Co4Fe4MnTi3Si4 (Fm-3m) by r2SCAN => cell volume per atom 11.3 Å³ per atom
rhombohedral Ni3Se2 (R32) by r2SCAN => B0 117 GPa
ZrSi2N4 (R-3m) by r2SCAN => calculated minimum direct energy gap 2.27 eV
LaAl4Si3 (R-3m) by the learned potential PET-MAD, at its own relaxed structure and not DFT's => equilibrium volume predicted by a machine-learned interatomic potential 20.39 Å³ per atom, E_f (MLIP energies, MLIP-relaxed geometries) -0.205 eV atom⁻¹, energy relative to competing phases from a machine-learning potential at its own optimized geometries 87 meV atom⁻¹
potassium lanthanum silicide KLaSi (P21/m) by r2SCAN => cell volume per atom 42.4 Å³ per atom
copper silicide Cu5Si3 (P-3) by r2SCAN => magnetic moment per atom 0.00 Bohr magnetons per atom
SiAs2S5 (P21/c) by r2SCAN+rVV10 => heat of formation -0.39 eV atom⁻¹
MnFeAl2 intermetallic (I4/mmm) by r2SCAN => magnetic moment per atom 0.00 Bohr magnetons per atom [lab value: MnFeAl2 (alloy, Pm-3m): saturation moment per atom = 0.4725 μB (5 K, vibrating sample magnetometry)]
yttrium magnesium oxide Y2Mg2O5 (P-1) by r2SCAN => calculated density 4.54 g/cc, decomposition energy (negative if stable) 104 meV atom⁻¹, atomisation energy per atom 6.24 eV atom⁻¹
gadolinium niobium oxide Gd2NbO5 (P21/c) by r2SCAN => cell volume per atom 13.8 Å³ per atom
RhAlGaFeO6 (Cm) by r2SCAN+U => magnetic moment per atom 0.00 Bohr magnetons per atom
calcium iridium oxide Ca3IrO6 (P21/c) by HSE06 => calculated minimum direct energy gap 1.84 eV
Nb5Fe3 intermetallic (Im-3m) by PBEsol => heat of formation -0.01 eV atom⁻¹
Mn3Zn2Ge5 (Cmcm) by r2SCAN (remark: the magnetic order is undecided) => largest local moment 3.49 μ_B, saturation magnetic polarisation Js 0.00 T, abs((N_↑ − N_↓)/(N_↑ + N_↓)) at EF 0.00 %, magnetic energy difference ΔE = E_other − EFM (lowest-energy other order) -37 meV per magnetic atom
tungsten rhenium carbide WRe3C2 (P3m1) by r2SCAN => magnetic moment per atom 0.00 Bohr magnetons per atom
A-site-ordered perovskite Fe4Cu3BiO12 by r2SCAN+U => heat of formation -1.28 eV atom⁻¹
BaSrZrO4 (C2/m) by r2SCAN => heat of formation -3.38 eV atom⁻¹
sodium chromium oxide Na3CrO4 (Pnma) by r2SCAN+U => cell volume per atom 14.8 Å³ per atom
Mn3Co2Ge5 (P3m1) by r2SCAN => cell volume per atom 15.8 Å³ per atom
cobalt gallium germanide Co4GaGe3 (R3), (10-11) slab by r2SCAN => specific surface energy 1.41 J/m^2
HgAuTe2 (R-3m) by r2SCAN+rVV10 => structural energy difference, chalcopyrite-type minus given structure 28 meV atom⁻¹
SbAs (Pnma), start: HSE06 by G₀W₀@HSE06 with spin-orbit coupling => G0W0 class margin 0.44 eV, signed inversion gap at the G0W0 level (negative when bands are inverted) 0.44 eV, lasting inversion energy E_inv at the G_0W_0 level 0.44 eV
barium titanium arsenide Ba4TiAs4 (P-43n) by HSEsol => calculated minimum direct energy gap 1.54 eV, calculated band gap with SOC 1.48 eV, calculated density 4.98 g/cc, decomposition energy (negative if stable) -31 meV atom⁻¹
Cs8MnGa7O20H4 (P1) by r2SCAN+rVV10 => calculated density 4.77 g/cc, decomposition energy (negative if stable) 34 meV atom⁻¹, atomisation energy per atom 4.27 eV atom⁻¹
platinum chromium titanium oxide Pt2CrTiO6 (Pm) by r2SCAN+U => largest local moment 2.41 μ_B, saturation magnetic polarisation Js 0.00 T, abs((N_↑ − N_↓)/(N_↑ + N_↓)) at EF 39 %, magnetic energy difference ΔE = E_other − EFM (lowest-energy other order) -27 meV per magnetic atom
magnesium beryllium oxide Mg3BeO4 (Pca21) by r2SCAN => heat of formation -2.90 eV atom⁻¹
Mg3CoFe8O16 (I-42d) by r2SCAN+U => largest local moment 4.03 μ_B, saturation magnetic polarisation Js 1.42 T, magnetic energy difference ΔE = E_other − EFM (lowest-energy other order) -31 meV per magnetic atom
tantalum rhodium antimonide TaRh6Sb (Pmma) by r2SCAN => heat of formation -0.47 eV atom⁻¹
Ruddlesden-Popper ZrBa2O4 (I4/mmm) by r2SCANh => calculated minimum direct energy gap 4.64 eV, calculated density 6.05 g/cc, decomposition energy (negative if stable) -9 meV atom⁻¹
HgNbSe3 (Cmcm) by r2SCAN+rVV10 => cell volume per atom 22.4 Å³ per atom
Ti2Ta5Mn intermetallic (Pn-3m) by r2SCAN => cell volume per atom 17.2 Å³ per atom
Zr2AlMnO5N (P31m) by r2SCAN+U => calculated density 5.03 g/cc